With HSE06+BSE, we obtain for O4 Si1 Sn1 [No. 149] (P312 configuration, 12% heteroatomic pairs) a n(589 nm) with excitonic effects of 1.691.

Calculations on antipolar orthorhombic ZrO$_2$ (shear strain of +3% between the [010] and [001] directions) with G0W0+BSE yield a n(589 nm) with excitonic effects of 2.328. When unstrained ZrO2 (phase not stated) is measured, the refractive index is 2.2 (at 633 nm).

With HSE06+BSE, we obtain for Mg1 O6 Ta2 [No. 136] (+3% [110] uniaxial strain) a n(589 nm) with excitonic effects of 2.318. Experimentally, unstrained Mg1 O6 Ta2 (P42/mnm) has a refractive index of 2.07 (in the basal plane, direct focusing in a polarizing microscope).

With HSE06+BSE, we obtain for orthorhombic BaSiO$_3$ (biaxially strained by -2.4% in the (100) plane) a n(589 nm) with excitonic effects of 1.793. In experiments on unstrained BaSiO3 (P212121), the refractive index is 1.67.

With HSE06+BSE, we obtain for α-AgGaO$_2$ [No. 166] (+0.8% [0001] uniaxial strain) a n(589 nm) with excitonic effects of 2.525.

With HSE06+BSE, we obtain for H1 Lu1 O2 [No. 11] a n(589 nm) with excitonic effects of 1.967.

With HSE06+BSE, we obtain for Y3GaO6 [Cmc21] a n(589 nm) with excitonic effects of 2.050.

Calculations on orthorhombic BeSiN$_2$ (biaxially strained by +0.75% in the (001) plane) with HSE06+BSE yield a n(589 nm) with excitonic effects of 2.148.